Formula; Space group; Case; Method; Remark; Result; measured
Cd4TeSe2S; P-42m, #111; -; DFT (PBEsol); -; bulk elastic modulus 51 GPa; -
CoPd2NiGe4; Pm, #6; uniaxial strain ε = -1.5% along [001]; DFT-LDA; -; "density of states N(E) averaged over approximately EF ± 0.2 eV 0.317 states/eV per atom; elastic strain energy 1.240 meV/atom; axial stress under uniaxial loading (tensile positive) -1.821 GPa"; -
Ba3NP; Pm-3m; -; revTPSS; -; average volume per atom 31.8 Å³ per atom; -
manganese(II) oxide; R-3m, #166; (0001) in-plane biaxial strain of -1%; rigid-ion Morse (force field); -; average volume per atom 10.8 Å³ per atom; unstrained MnO (Fm-3m): volume 10.97 Å³/atom (diffraction)
bcc chromium; -; -; MEAM (force field); -; average volume per atom 12.0 Å³ per atom; volume 11.99 Å³/atom (diffraction)
Na3LiNiO3; Cc, #9; -; r2SCAN meta-GGA; -; highest spin moment of any atom 1.440 μ_B; -
LiBiTi2O6; R3, #146; +2% (0001) biaxial strain, out-of-plane dimension fixed; r2SCAN meta-GGA; doubtful; direction-averaged hole mass mh (harmonic mean) 2.608 m_e; -
TiVO4; P21/c; -; HSE06 hybrid DFT; -; magnetic moment 0.17 μB/atom; -